Computed values

DFT (r2SCAN) run on FeOCl [No. 59], two-dimensional crystal, 1-layer slab (remark: not the ground state) finished: theoretical bandgap energy = 0.53 eV; vs experimental value: bulk FeOCl (Pmmn): band gap = 1.9 eV
PBE+D2 run on RuO2 [P42/mnm] finished: theoretical bandgap energy = 0.00 eV; vs experimental value: band gap = 0 eV (rutile, metallic, no gap)
HSE06@PBE run on ordered Mg0.5Zn0.5O [No. 166] finished: theoretical bandgap energy = 4.47 eV; vs experimental value: Mg0.5Zn0.5O (alloy): band gap = 4.5 eV (film, metastable solid solution)
HSE03 run on ordered Ge1.5Sn1.5N4 [No. 166] finished: theoretical bandgap energy = 1.56 eV
DFT-PBE run on YInN2 [I41/amd], (001) surface, 11.6 Å film (remark: doubtful: the gap is so narrow that the bands may be crossed or inverted) finished: theoretical bandgap energy = 0.08 eV
hybrid DFT (HSE06) run on TiBr2Cl2 [No. 3] finished: theoretical bandgap energy = 2.83 eV
DFT-PBEsol run on Ir2SbAsS2(001) [No. 4], 5.9 Å thick film finished: theoretical bandgap energy = 0.40 eV
DFT (LDA) run on Sn3SSe5 [No. 157], two-dimensional crystal, 1-layer slab finished: theoretical bandgap energy = 0.80 eV; vs experimental value: bulk Sn3SSe5 (alloy, P-3m1): optical gap = 1.41 eV (300 K, piezoreflectance)